crystal	space group	case	theory	remark	volume [Å³ per atom]	measured
Zn3Au3Si2	Pmmm	at 8 GPa	PBEsol	-	15	-
gamma-InSe	R3m	+1% biaxial strain parallel to (0001)	PET-MAD-S 1.6+D3(BJ) (machine-learned potential)	-	30	-
SnBi2Se4	I-4m2	-	PBEsol	-	28	-
AgZr2	I4/mmm	-	PBE	-	21	volume 21.08 Å³/atom (diffraction)
TiClF	P6_3/mmc	-	PBEsol	-	19	-
Na3TaNb2O9	Cmmm	-	PBEsol	-	12	-
Ge3Si3N8	C2	under uniaxial strain of -1% in the [001] direction	PBEsol	-	10	-
GeSi5	C2/m	under uniaxial strain of -4.5% in the [010] direction	Tersoff (force field)	-	20	-
1T-TaSe2	-	-	LDA	-	21	TaSe2 (P63/mmc): volume 21.58 Å³/atom (diffraction)
monoclinic ZrO2	-	-0.75% biaxial strain parallel to (010)	LDA	-	11	unstrained ZrO2 (P21/c): volume 11.73 Å³/atom (298 K, diffraction)
YFe3GaBi	P-6m2	-	PBEsol	not the ground state	17	-
TiV2NbO8	Cmmm	-	PBEsol	-	10	-
SnMg2SiO6	R3	-	MACE-MPA-0+D3(BJ) (machine-learned potential)	-	10	-
Al3SbAs2	P3m1	-1.5% biaxial strain parallel to (0001)	PBE	-	25	-
LiKO8I2	R-3m	-	MACE-MPA-0 (machine-learned potential)	-	18	-
Zn3As2	Pn-3m	-	PBEsol	-	20	volume 19.61 Å³/atom (diffraction)